Computed values

compound  space group  case  method  remark  result  experimental value
ferrous chloride (FeCl2)  R-3m  -  rev-vdW-DF2  -  ρ_calc 3.440 g/cm3; average distance from each atom to its closest neighbor 2.450 Å; a-axis length 3.472 Å; unit cell dimension c 17.58 Å; average distance from the Fe site to its 6 nearest neighbors 2.450 Å  density 3.16 g/cm³ (CdCl2 type, artificial material), a = 3.603, c = 17.536 Å (diffraction)
bcc antimony  -  -  PET-OMAD-S (machine-learned potential)  -  average volume per atom 26 Å^3/atom  Sb (R-3m): volume 30.20 Å³/atom (diffraction)
YFeCu  Imma  -  LDA  -  magnetic moment 0.4 μ_B/atom  -
NbAl  P-6m2  -  GGA-PBEsol  -  computed band gap 0.0 eV  -
ScGe2NbO6  Amm2  -2% biaxial strain in the (001) plane  GGA-PBE  -  computed band gap 2.9 eV  -
InNa3Se2  Pmmm  -  PBE+D4  doubtful: it includes the strain energy of another functional's geometry  ΔHf -0.5 eV per atom  -
Cs2MnSe2  Ibam  -  r²SCAN  -  ρ_calc 4.258 g/cm3; average distance from each atom to its closest neighbor 3.018 Å; a-axis length 7.602 Å; b 14.48 Å; unit cell dimension c 6.781 Å; average distance from the Se site to its 2 nearest neighbors 2.581 Å  a = 7.589, b = 14.323, c = 6.684 Å (diffraction, on the paper's own axes)
HfWO5  I4mm  -  GGA-PBE  -  average volume per atom 20 Å^3/atom  -
Mg3S2Se  P-6m2  -  SCAN  -  electron effective mass 0.53 m0  -
rock-salt YN  Fm-3m  -1.6% biaxial strain in the (001) plane  PET-OMat-S (machine-learned potential)  -  energy relative to the unstrained structure 8.512 meV atom⁻¹; avg. in-plane stress (+ = tension) -6.008 GPa  -
GaAlPSb  Pmm2  -  GW (G₀W₀@PBE)  doubtful: the step to a band edge, which was taken from another method's bands, may not hold here  computed band gap 1.0 eV  -
In3GaSe3S  -  sheet  LDA  -  a-axis length 3.854 Å; b 6.670 Å; average distance from each atom to its closest neighbor 2.498 Å; geometric thickness (center to center of the outermost atoms) 5.198 Å; longest S–neighbour distance in the first coordination sphere 2.522 Å  -
wurtzite Si0.5Ge0.5  -  -  MACE-MPA-0 (machine-learned potential)  without LO-TO splitting  maximum zone-center phonon frequency (no LO-TO splitting) 320 cm-1  Si0.5Ge0.5 (diamond-type random alloy, Fd-3m): highest zone-centre phonon 490 cm⁻¹ (film, 300 K, Raman scattering)
Ge2Pb9C  P3m1  -  PET-MAD-S 1.6 (machine-learned potential)  -  polycrystalline shear modulus in the Voigt-Reuss-Hill approximation 9.54 GPa; polycrystalline Young's modulus (Hill) 26.27 GPa; elastic tensor component C11 44.81 GPa; elastic tensor component C12 26.70 GPa; elastic tensor component C13 31.53 GPa; elastic tensor component C33 54.37 GPa  -
ordered Sn0.1Si0.4Ge0.5  R3m  biaxial ε∥ = +1%, (0001) plane  GGA-PBEsol  -  mean density of states in a window of roughly ±0.2 eV centred on EF 0.059 states/eV per atom; energy relative to the unstrained structure 1.900 meV atom⁻¹; avg. in-plane stress (+ = tension) 1.511 GPa  -
TaNbO5  Pmn2_1  biaxial ε∥ = -0.75%, (010) plane  GGA-PBEsol  -  longest Nb–neighbour distance in the first coordination sphere 2.199 Å; strain perpendicular to the (010) plane 0.450 %  -